DFT results

## LaPtH5 (Amm2)
DFT (r2SCAN) results
V/N: 10.7 Å^3/atom

## Pd2CsP2 (Cmcm)
DFT-PBEsol results
V/N: 24.0 Å^3/atom

## PtNaCsS2 (Cmc21)
r²SCAN+rVV10 results
V/N: 27.0 Å^3/atom

## K2Cu4S3 (P63/mcm)
r²SCAN+rVV10 results
V/N: 21.7 Å^3/atom

## Hg2PbF6 (I4/mmm)
r²SCAN+rVV10 results
V/N: 14.9 Å^3/atom

## AuKS (Cmcm)
HSE06+D3 results
V/N: 25.3 Å^3/atom
observed: volume = 26.89 Å³/atom (diffraction)

## lithium orthotantalate (Pmn21)
DFT (r2SCAN) results
V/N: 11.2 Å^3/atom
observed: Li3TaO4 (C2/c): volume = 9.39 Å³/atom (diffraction)

## In4PbTe3 (I4/mcm)
DFT-PBE results
V/N: 32.0 Å^3/atom

## Fe2Sr4O7 (C2/m)
r²SCAN+U results
V/N: 14.3 Å^3/atom

## SrNaAs (P-62m)
DFT (r2SCAN) results
V/N: 27.1 Å^3/atom
observed: volume = 27.04 Å³/atom (diffraction)

## Re4SrP2 (Cmmm)
DFT (r2SCAN) results
V/N: 16.9 Å^3/atom

## Fe9O10 (P-1)
r²SCAN+U results
V/N: 10.6 Å^3/atom

## Cu7Be4Zn3 (P4/mmm)
DFT (r2SCAN) results
V/N: 10.8 Å^3/atom

## TlMnFeS3 (C2221)
DFT (r2SCAN) results
V/N: 23.5 Å^3/atom

## Sr3Sb4O13 (R3m)
DFT (r2SCAN) results
V/N: 14.3 Å^3/atom

## Al2Bi3Te3I2Br7 (Cm)
r²SCAN+D4 results
V/N: 37.9 Å^3/atom